Computed values

We ran r2SCAN+SOC on orthorhombic Pb3CdSn2Te6 (Amm2) and found that its calculated energy band gap is 0.00 eV. We ran vdW-DF2 on tetragonal MgY2Zn (P4/mmm) and found that its E_form is -0.25 eV atom⁻¹. When 1T-hafnium(IV) sulfide (P-3m1) (+1.5% biaxial strain in the (0001) plane, other dimensions held) is calculated with r2SCAN+D3(BJ) (remark: without LO-TO splitting), the highest optical phonon frequency at Γ is 329 cm^-1. In experiments on unstrained HfS2 (P-3m1), the highest zone-centre phonon is 336 cm⁻¹ (single crystal, Raman scattering). When trigonal In3NAs2 (P3m1) (-1% biaxial strain in the (10-10) plane) is calculated with DFT (PBEsol), the electronic density of states near the Fermi level (within about 0.2 eV) is 0.126 states/eV per atom, the E_strain is 1.560 meV per atom and the mean in-plane stress (negative in compression) is -1.075 GPa.